compound & symmetry & case & functional & remark & result & experimental value \\
\hline
orthorhombic Li1 Pa3 S8 & Amm2 & - & r²SCAN+rVV10 & - & total (electronic + ionic) dielectric constant 31.7 & - \\
trigonal I1 P1 Te1 & P3m1 & - & r²SCAN & - & DOS effective mass of electrons m$_{de}$ 1.31 m₀; m*$_e$ along the lightest axis 0.29 m₀; electron effective mass in the heaviest direction 0.55 m₀; energy separation to the next conduction band at the CBM 0.73 eV; density of states effective mass of holes m$_{dh}$ 2.64 m₀; hole effective mass in the lightest direction 0.39 m₀ & - \\
tetragonal Ba2 O7 Sr1 Zr2 & I4/mmm & - & r²SCAN & - & cell volume per atom 15.8 Å3/atom & - \\
rhombohedral Ca1 Na5 O2 & R$\bar{3}$m & - & r²SCAN & - & cell volume per atom 24.3 Å3/atom & - \\
Cs2IrReO8 & I-42m & no spin & r²SCAN & - & cell volume per atom 22.1 Å3/atom & - \\
orthorhombic Ge1 Nb2 O10 Sr3 & Cmcm & - & r²SCAN & without LO-TO splitting & highest Γ-point phonon frequency 864 cm^-1 & - \\
Li2TiWO6 & R3 & - & PBEsol & - & αK_T (PBEsol, 300 K) 4.59 MPa/K & - \\
La2AcCd & P4/mmm & - & r²SCAN+rVV10 & - & cell volume per atom 33.6 Å3/atom & - \\
rhombohedral B1 O3 Rh1 & R$\bar{3}$c & temperature: 300, grain: 20 & r²SCAN & - & largest eigenvalue of κ$_{lat}$ (r2SCAN, phonon BTE, T = 300 K) 65.60 W m-1 K-1; average lattice thermal conductivity κ$_L$ at 300 K without isotope scattering (Boltzmann transport equation, r2SCAN) 63.45 W m-1 K-1; four-phonon scattering rate of heat-carrying phonons normalized to their total rate at 300 K (Boltzmann equation, r2SCAN functional) 3 %; cutoff MFP giving half of the total lattice thermal conductivity at 300 K by the BTE with the r2SCAN meta-GGA 153.4 nm & - \\
monoclinic Cs1 Rb1 Si1 Te3 & C2/m & - & r²SCAN+rVV10 & - & formation enthalpy -0.82 eV per atom & - \\
cubic H3 Rh4 & Fd$\bar{3}$m & - & r²SCAN & - & maximum local magnetic moment 0.65 μ_B; μ_0M_s 0.63 T; modulus of the electron spin polarization P(E$_F$) 30 %; energetic preference for ferromagnetism over the lowest-lying alternative ordering 36 meV per magnetic atom & - \\
trigonal Cl2 Mg1 Pd1 S2 & P$\bar{3}$m1 & - & optB86b-vdW & - & cell volume per atom 20.9 Å3/atom & - \\
orthorhombic B2 Li2 S5 & Cmcm & - & r²SCAN & - & average lattice thermal conductivity κ$_L$ at 300 K without isotope scattering (Boltzmann transport equation, r2SCAN) 2.30 W m-1 K-1; four-phonon scattering rate of heat-carrying phonons normalized to their total rate at 300 K (Boltzmann equation, r2SCAN functional) 13 % & - \\
trigonal Cu1 H1 La1 Si1 & P3m1 & - & PBEsol with the coupling to phonons & - & Sommerfeld coefficient 6.58 mJ/(mol K²) & - \\
tetragonal B2 Mn1 Mo2 & P4/mbm & - & r²SCAN & - & formation enthalpy -0.50 eV per atom & - \\
tetragonal H2 O2 & P4$_1$2$_1$2 & - & HSE06 & - & total (electronic + ionic) dielectric constant 3.4 & - \\
rhombohedral Ga1 Nb1 O6 Pb2 & R3 & - & r²SCAN & - & net magnetic moment μ 0.00 Bohr magnetons per atom & - \\
LaPd3Ga2 & P6mm & - & r²SCAN & - & mass density 9.00 g cm⁻³; energy relative to competing phases 4 meV/atom; cohesive energy per atom 4.49 eV per atom; D(E$_F$) 0.46 per eV per atom & - \\
rhombohedral Al3 Cu2 S8 Ta1 & R$\bar{3}$m & - & HSE06 & - & computed minimum vertical gap between the valence and conduction bands 0.77 eV; computed band gap with SOC 0.77 eV & - \\
monoclinic Ac1 Bi1 Nb2 O8 & C2 & - & r²SCAN & - & total (electronic + ionic) dielectric constant 49.5 & - \\
hexagonal Ga1 Li3 & P6$_3$/mmc & - & r²SCAN, from the optical spectrum & - & Drude plasma energy ħω_p 5.78 eV & - \\
monoclinic I11 Na7 Sn2 & C2/m & - & r²SCAN & - & formation enthalpy -1.18 eV per atom & - \\
tetragonal B5 C1 Rb1 & P4mm & - & G₀W₀@r²SCAN & - & smallest direct quasiparticle gap from G0W0 on top of r2SCAN 2.05 eV; direct QP gap minus fundamental QP gap (G_0W_0 from r2SCAN) 0.04 eV & - \\
KBaI3 & Pnma & - & r²SCAN+rVV10 & - & mass density 4.25 g cm⁻³; energy relative to competing phases 23 meV/atom; cohesive energy per atom 3.41 eV per atom & - \\
B2 ScAg & Pm$\bar{3}$m & - & PBEsol, at 300 K with vibrations & - & finite-temperature volume V at 300 K (DFT-PBEsol, vibrations included) 19.61 Å3/atom & volume = 19.86 Å³/atom (diffraction) \\
monoclinic Mg1 P4 Sr1 Zn4 & C2/m & - & PBEsol & - & cell volume per atom 18.6 Å3/atom & - \\
cubic Ir1 Li3 & Fm$\bar{3}$m & - & r²SCAN & - & mass density 6.80 g cm⁻³; energy relative to competing phases 271 meV/atom; cohesive energy per atom 2.89 eV per atom; D(E$_F$) 0.16 per eV per atom & - \\
RbTaWN4 & Pc & - & r²SCAN & - & mass density 5.44 g cm⁻³; energy relative to competing phases 19 meV/atom; cohesive energy per atom 5.95 eV per atom & - \\
rhombohedral N2 Na1 Ta1 & R$\bar{3}$m & - & r²SCAN+rVV10 & - & computed E$_P$ at the smallest direct gap 3.90 eV & - \\
trigonal B6 Li4 O12 Ti11 & P31m & - & r²SCAN & - & formation enthalpy -2.32 eV per atom & - \\
rhombohedral Ag2 O6 Te1 Zr1 & R$\bar{3}$ & - & r²SCAN & - & computed band gap E$_g$ 2.28 eV & - \\
rhombohedral Br2 Pt1 & R$\bar{3}$ & - & r²SCAN+rVV10 & - & formation enthalpy -0.20 eV per atom & Br2 Pt1 (phase not stated): formation enthalpy = -82 kJ/mol, or -0.283 eV/atom (298 K) \\